DFT results

According to LC-ωPBE, RbCrSe2O8 (No. 147) has a net magnetization of 0.25 μ_B/atom.

According to TM, CrHgO2 (No. 166) (with the lattice vectors of CrZnO2) has an electronic density of states near the Fermi level (within about 0.2 eV) of 0.305 states/eV per atom, an avg. Fermi velocity v_F of 3.610 10⁵ m/s, a spin polarization near E_F of 59.51 % and a maximum atom-resolved spin moment of 2.609 Bohr magnetons.

In the lab, Ta (Im-3m) shows a volume of 18.06 Å³/atom (diffraction). According to rev-vdW-DF2, tantalum (No. 229) has an average volume per atom of 18.0 Å3/atom.

According to MACE-MPA-0 (machine-learned potential), SrPtCd6 (P4/mmm) has a Hill shear modulus of 10.60 GPa, a Hill-averaged Young's modulus of 29.03 GPa, an elastic tensor component C11 of 47.94 GPa, an elastic tensor component C12 of 29.01 GPa, an elastic tensor component C13 of 32.36 GPa and an elastic tensor component C33 of 53.34 GPa.

According to r2SCAN, TaHg5 (No. 123) (with the lattice vectors of TaAu5) has a computed band gap of 0.00 eV.

According to N12, MgFe2O3 (No. 71) (with the lattice vectors of MgCu2O3) has an electronic density of states near the Fermi level (within about 0.4 eV) of 0.580 states/eV per atom, a spin polarization near E_F of -71.77 % and a maximum atom-resolved spin moment of 3.480 Bohr magnetons.

At the HSE06 level, Ta3Ru2CN4 (P3m1) shows a computed band gap of 0.00 eV.

At the HSE06 level, Sr2SH2 (No. 164) (strained +2.25% in shear between [1-100] and [0001]) shows an onset energy of strong light absorption (abs. coeff. 10/μm) of 4.289 eV, a reflectivity R(λ = 589 nm) of 10.94 %, a n(589 nm) of 1.988, an optical constant k at λ = 589 nm of 0.000, a n(193 nm) of 2.407 and an optical constant k at λ = 193 nm of 0.899.

According to PBEsol, Pd4In3Sn2 (No. 12) has a ρ of 9.519 g/cm³, an avg. NN distance r_NN of 2.692 angstrom, a length of lattice vector a of 9.268 angstrom, a cell parameter along the b axis of 4.230 angstrom, a lattice parameter c of 9.142 angstrom and a ∠(a, c) of the conventional cell of 101.2 °.

At the HISS level, Mo4Ru6CoNi (No. 8) (+0.75% [001] uniaxial strain) shows an electronic density of states near the Fermi level (within about 0.4 eV) of 0.683 states/eV per atom.

According to PBEsol, Ga2BiO5 (No. 15) has an electronic density of states near the Fermi level (within about 0.4 eV) of 0.282 states/eV per atom.

At the PBEsol level, Nb5Ni2 (No. 139) (under 16 GPa) shows an electronic density of states near the Fermi level (within about 0.2 eV) of 0.940 states/eV per atom.

At the BEEF-vdW level, Fe2C (I4/mcm) (at 12 GPa) shows an electronic density of states near the Fermi level (within about 0.2 eV) of 0.793 states/eV per atom, a spin polarization near E_F of -38.82 %, a maximum atom-resolved spin moment of 1.842 Bohr magnetons, a MCA energy (positive for easy-axis anisotropy) of -0.020 meV per atom, a magnetocrystalline anisotropy constant K (K > 0 for an easy axis) of -0.374 MJ/m³ and an orbital magnetic moment of the most magnetic element of 0.032 Bohr magnetons.

According to PBEsol, W4IrPt3 (No. 42) has an electronic density of states near the Fermi level (within about 0.2 eV) of 0.556 states/eV per atom.

According to PET-OMAD-S (machine-learned potential), Cu3In2 (No. 12) has a bulk modulus B of 97 GPa.

At the PBEsol level, Ta2NbW5 (No. 38) shows a ΔH_f of -0.09 eV per atom.

According to HSE06, Zn3CdGa2N2O4 (No. 1) (+1.5% strain along the [100] axis, no transverse cell relaxation) has a computed band gap of 2.12 eV.

At the r2SCAN level, vanadium pentoxide (No. 51) (with the lattice vectors of Ta2O5) shows an electronic density of states near the Fermi level (within about 0.4 eV) of 0.215 states/eV per atom.

In experiments on unstrained Tb2O3 (Ia-3), the band gap is 3.8 eV (optical edge). At the PBEsol+SOC level, terbium(III) oxide (No. 164) (-1% biaxial strain parallel to (0001)) shows a computed band gap of 0.00 eV.

At the PET-OMAD-S (machine-learned potential) level, Mg2Zn2STe3 (No. 160) shows a bulk modulus B of 43 GPa.

According to AM05, MnCoB2 (No. 26) has a spin polarization near E_F of -41.59 % and a maximum atom-resolved spin moment of 1.608 Bohr magnetons.

According to MACE-MPA-0 (machine-learned potential), FePd3Cu (No. 63) has a bulk modulus B of 162 GPa.

According to HSE06, KBi2NbO6 (No. 146) has a computed band gap of 4.17 eV.

According to SCAN, AgPt4Zn3 (I4/mmm) (remark: doubtful: it includes the strain energy of another functional's geometry) has a ΔH_f of -0.45 eV per atom.

According to PET-MAD-S 1.6 (machine-learned potential), Ta4Nb3W (P4/mmm) (+0.8% uniaxial strain along [100]) has an average volume per atom of 17.9 Å3/atom.

According to SevenNet-0 (machine-learned potential), Co2Pt7 (P-31m) has a bulk modulus B of 192 GPa.

At the M05 level, ZnPbHg6S8 (No. 6) shows a computed E_g^dir of 2.644 eV.

At the LDA level, Ir3Pd2Cu (No. 164) (under 3 GPa) shows a computed band gap of 0.00 eV.

Measurements on unstrained BaAg2GeSe4 (orthorhombic, I222) find a band gap of 1.57 eV. At the HSE06 level, BaAg2GeSe4 (No. 121) (with the lattice vectors of BaAg2SiSe4) shows a computed band gap of 0.99 eV.

As measured, unstrained VO2 (monoclinic, P21/c) has a band gap of 0.7 eV (low-temperature semiconducting phase). According to LDA, vanadium dioxide (No. 205) (with the lattice vectors of SnO2) has a computed band gap of 0.00 eV.

At the LAK level, TaMoN2 (Pmm2) (Pmm2 order with 33% unlike pairs) (remark: doubtful: it includes the strain energy of another functional's geometry) shows an energy relative to the Pmm2 ordering with 17% unlike pairs of -0.170 meV per atom.

At the PBEsol level, ZrTaCoSi2 (I-4m2) (remark: without LO-TO splitting) shows a highest-frequency Γ mode without LO–TO splitting of 518 cm^-1.